Simulation summary

Crystal & Space group & System & Functional & Remark & Result & measured \\
\hline
MoCo$_{2}$Pt & - & thin (100)-oriented layer, about 7 Å thick, with Ir for the outermost Co & PBEsol & - & work function 5.2 eV & - \\
CuAlTiS$_{4}$ & Imma & - & mTASK & - & density of states within about 0.4 eV of the Fermi level 0.090 states/eV per atom & - \\
BaAuSbSe3 & P21/m & (010) surface, 6.1 Å film & rev-vdW-DF2 & doubtful: it includes the strain energy of another functional's geometry & surface energy 0.5 J/m² & - \\
Mg$_{2}$SiO$_{4}$ (magnesium orthosilicate) & Fddd & aluminum substituting for silicon, 1 in 4 & EV93 & - & net spin moment of the cell 0.998 μB; largest spin moment on one atom 0.133 μB & - \\
IrNiSe$_{4}$ & C2/m & 2D form, 3 layers & HSEsol & - & work function 5.7 eV & - \\
YbCuAs$_{2}$ & P4/nmm & silicon substituting for arsenic (8-fold site), 1 in 16 & r2SCAN & - & density of states within about 0.4 eV of the Fermi level 2.116 states/eV per atom & - \\
Hf$_{6}$TiN$_{7}$ & R$\bar{3}$ & neutral hydrogen at an interstitial site, 28-atom cell & HSE06 & - & density of states within about 0.4 eV of the Fermi level 0.265 states/eV per atom & - \\
CuSnSb & F$\bar{4}$3m & cadmium substituting for copper, 1 in 8 & WC & doubtful: it includes the strain energy of another functional's geometry & substitution energy 0.4 eV & - \\
Hf$_{2}$SnSe$_{6}$ & - & 2D form & LDA & - & ionization energy 6.2 eV & - \\
LiFeHf2O6 & R3 & - & PBEsol & - & elastic Debye temperature 417.0 K & - \\
RuPtAl$_{4}$ & R$\bar{3}$m & - & PBEsol & - & volume 17 Å³ per atom & - \\
TeS2 & C2 & sheet, 1 layer & HSE06+D3 & - & ionization energy 6.2 eV & - \\
(1 1 0) Ge$_{2}$C surface & I4$_{1}$/amd & 3.7 Å film & PBEsol & - & density of states within about 0.2 eV of the Fermi level 0.602 states/eV per atom & - \\
Hf$_{3}$MnIr$_{2}$ & P4/mmm & - & PBEsol & - & bulk modulus 210 GPa & - \\
La2Au3AgSi4 & P-4m2 & In substituting for Au (5-fold site), 1 in 12 & r2SCAN+SOC & - & density of states within about 0.4 eV of the Fermi level 0.296 states/eV per atom & - \\
MgZnRhO$_{4}$ & Imma & - & r2SCAN & - & lattice constant a 5.894 Å; lattice constant b 6.085 Å; lattice constant c 8.382 Å & - \\
Zn7Al & Fm-3m & Si substituting for Al, 1 in 4 & r2SCAN+SOC & - & density of states within about 0.4 eV of the Fermi level 0.297 states/eV per atom & - \\
(1 1 0) K$_{5}$AuI$_{4}$ surface & I4/mmm & 13.9 Å film & HSE06 & - & mean distance to the nearest neighbour 3.492 Å; distance between the film's outermost nuclei 10.79 Å; shortest distance between two atoms 3.390 Å & - \\
Sc$_{7}$Co$_{2}$Se$_{2}$ & Imm2 & vanadium substituting for scandium (next to 3 Se), 1 in 21 & PBEsol & - & density of states within about 0.4 eV of the Fermi level 0.807 states/eV per atom; spin polarisation near the Fermi level -4.33 %; net spin moment of the cell 0.561 μB; largest spin moment on one atom 1.534 μB & - \\
La3Pt2Si4 & C2/m & neutral Pt-on-Si antisite (next to 2 Pt and 1 Si), 27-atom cell & r2SCAN & - & density of states within about 0.4 eV of the Fermi level 0.540 states/eV per atom & - \\
V4SbSe8 & F-43m & (001) surface, 10.2 Å film & r2SCAN & - & surface energy 0.2 J/m² & - \\
Pt$_{7}$Ag$_{6}$ & R$\bar{3}$m & - & r2SCAN & doubtful & density of states within about 0.4 eV of the Fermi level 0.445 states/eV per atom & - \\
BaInGa$_{2}$Ge & C2 & - & MACE-MPA-0 (machine-learned potential) & doubtful: it relaxed to a cell whose proportions differ from the given one's by over 8% & formation energy -0.4 eV per atom & - \\
Mg$_{2}$Ag$_{2}$BiSb & Imma & - & WC & doubtful: it includes the strain energy of another functional's geometry & formation energy -0.2 eV per atom & - \\
(0 0 1) Au$_{2}$Ga$_{5}$ surface & C2/c & 7.4 Å film & PBEsol & - & mean distance to the nearest neighbour 2.573 Å; distance between the film's outermost nuclei 5.578 Å; shortest distance between two atoms 2.524 Å & - \\
Nb$_{3}$Cu & P4/nmm & neutral oxygen at an interstitial site, 32-atom cell & HSE06 & - & density of states within about 0.4 eV of the Fermi level 0.587 states/eV per atom & - \\
NaHgBiF$_{6}$ & P3 & - & PBEsol & - & calculated widest gap near the Fermi level 3.110 eV; calculated gap between filled and empty levels 3.110 eV & - \\
SrCuAs & - & (11-20) film, about 8 Å thick (on the ordered crystal's own axes), with P for the outermost As & HSE06 & - & ionization energy 3.4 eV & - \\
Ru$_{3}$CoAl$_{4}$ & - & thin (100)-oriented layer, about 8 Å thick ({110} on the underlying cubic axes), with Ni for the outermost Al & HSE06 & - & magnetic moment 0.8 μB per atom & - \\
GeP (germanium phosphide) & - & neutral phosphorus-on-germanium antisite in a sheet, 48-atom cell, P-rich & PBEsol & - & formation energy 1.0 eV & - \\
InGa$_{4}$P$_{4}$Sb & Imm2 & neutral vacant gallium site (next to 3 P and 1 Sb), 30-atom cell, from the pure elements & PBEsol & - & formation energy 1.4 eV & - \\
RbCaF$_{3}$ (rubidium calcium fluoride) & P4/mbm & - & PBEsol & - & volume 17 Å³ per atom & RbCaF3 (Pm-3m): volume 17.56 Å³/atom (diffraction) \\